crystal	symmetry	experiment	functional	volume [Å³/atom]
Pb3GeSSeTe2	Pmm2	-	DFT-PBE	30.2
Al4P3As	Cm, #8	-	PET-MAD-S 1.6 (machine-learned potential)	21.1
YSc6AlN8	Fm-3m, #225	-	DFT-PBE	11.6
CaZrNb2O8	C2, #5	-	DFT-PBE	12.0
Ge3Sn3N8	Pm	-	vdW-DF-C09	14.6
bismuth oxytelluride	I4/mmm, #139	-	DFT-PBEsol	19.9
Nb3V2N5	Amm2, #38	-	PET-OMAD-S (machine-learned potential)	9.8
monoclinic zirconium oxide	P21/c, #14	volume = 11.74 Å³/atom (diffraction)	DFT (LDA)	11.3
AlGa2N3	P3m1, #156	-	DFT (r2SCAN)	11.1
MgCaO2	R-3m, #166	-	MACE-MPA-0+D3(BJ) (machine-learned potential)	11.5
Hf3ZrMoWN6	R3, #146	-	DFT (r2SCAN)	11.4
B2PN	Cm, #8	-	DFT (r2SCAN)	8.7
Y2STe2	Amm2, #38	-	DFT-PBE	34.2
YAl4N5	I4/m	-	DFT-PBEsol	9.7
antifluorite dipotassium selenide	Fm-3m, #225	volume = 37.69 Å³/atom (diffraction)	DFT-PBEsol	36.9
Ta3NbO10	Cm	-	SevenNet-l3i5 (machine-learned potential)	14.2